Task: estimate the HSE result for cubic Mn3V2O8 (P4332).
Answer: magnetization M 0.00 μB/atom

Q: What does GGA-PBEsol give for tetragonal CoPt2Al2 (I4/mmm)?
A: The E_form is -0.71 eV/atom.

Q: What does PBEsol ΔSCF, scaled to measurement give for monoclinic Li4SrAl2N4 (P21/c)?
A: The est. first 4f-to-5d transition energy of Ce(III) in absorption is 1.87 eV.

Q: What does r²SCAN+rVV10 give for the (101) surface of Ti5Ru10Sn2Si3 (C2/m)?
A: The γ_surf is 2.74 J/m2.

Q: What does r²SCAN give for the tetragonal ZnCo2F6 (110) surface (P42/mnm)?
A: The γ_surf is 0.65 J/m2.

Q: What does r²SCAN+rVV10 give for Hf8Tl2C7 (R-3m)?
A: The E_form is -0.93 eV/atom.

Task: estimate the r²SCAN+rVV10 result for rhombohedral TlBiS2 (R-3m).
Answer: modulus of rigidity (G) 25 GPa and modulus of elasticity 64 GPa

Q: What does r²SCAN+rVV10 give for the orthorhombic LaCu3 (001) surface (Pmma)?
A: The workfunction is 2.94 eV.

Task: estimate the r²SCAN result for the monoclinic NaLaNi4In4 (100) surface (P2/m) (remark: on the Na side of (100), C next to In, La and Ni, O to In and Na).
Answer: EFS(CO dissociation, adjacent fragments, r²SCAN) -0.67 eV

Q: What does optB86b-vdW give for orthorhombic CsLiO (Cmce)?
A: The calculated energy band gap is 2.52 eV.

Task: estimate the band alignment in G0W0 (on r²SCAN's bands) result for the orthorhombic Rb4Y2CdHfO8 (001) surface (Cmce).
Answer: IP (G0W0, most stable surface) 2.33 eV and electron affinity from one-shot GW -2.67 eV

Q: What does r²SCAN give for the tetragonal ThAu2InAl (112) surface (P4/nmm) (remark: on (112), with the saddle 0.33 eV below the gas)?
A: The activation barrier Ea for dissociative adsorption of NH3(g) calculated with the r2SCAN functional is 0.00 eV.

Task: estimate the optB86b-vdW result for orthorhombic Cs2PdBi2 (Cmce).
Answer: E_form -0.36 eV/atom

Task: estimate the r²SCAN+rVV10 result for KSr2YPtZn3 (P-3m1).
Answer: magnetization M 0.00 μB/atom

Task: estimate the a Pourbaix diagram (r²SCAN, with tabulated energies of ions and oxides) result for tetragonal Sn2GeO6 (P42/mnm) (pH: 7).
Answer: aqueous decomposition free energy ΔG_pbx at 1.23 V and pH 7 0.03 eV/atom, mole fraction of constituent elements other than O and H leached or evolved as gas at 1.23 V, pH 7 33 % and PBR based on oxygen-containing solid products (pH 7, 1.23 V) 0.7

Q: What does r²SCAN give for tetragonal Os2Al2Si (I4/mmm)?
A: The bulk modulus B is 241 GPa.

Q: What does r²SCAN+rVV10 give for monoclinic ZrS2 (P21/m)?
A: The volume is 19.7 Å³/atom.

Q: What does RPBE give for the trigonal Ni3Pb2Sn (0001) surface (P-3m1) (slab: large) (remark: relaxed again to a volume 9% larger than its try's)?
A: The Ead of H using RPBE is 0.07 eV.

Q: What does HSE give for tetragonal Mg4AlSbTe4 (I-4)?
A: The calculated energy band gap is 2.53 eV.

Task: estimate the r²SCAN result for a neutral oxygen monovacancy in monoclinic EuZrSi2O7 (C2).
Answer: change in total supercell magnetisation on introducing a vacancy 0.00 μ_B

Q: What does r²SCAN give for Zr3InC (Pm-3m)?
A: The theoretical density is 6.98 g cm⁻³, the signed distance to the hull of all other phases (positive above) is 37 meV atom⁻¹, the E_coh is 6.06 eV/atom and the electronic density of states at the Fermi level N(EF) is 0.45 per eV per atom.

Q: What does HSE give for Er3O4I (P4/mmm) (remark: 4f levels left out)?
A: The calculated energy band gap is 2.81 eV.

Task: estimate the r²SCAN+D4 result for 1T-NbTe2 (P-3m1) (remark: the magnetic order is undecided).
Answer: magnetization M 0.00 μB/atom

Task: estimate the r²SCAN result for tetragonal PrPtSi (I41md) (remark: 4f moments left out).
Answer: magnetization M 0.00 μB/atom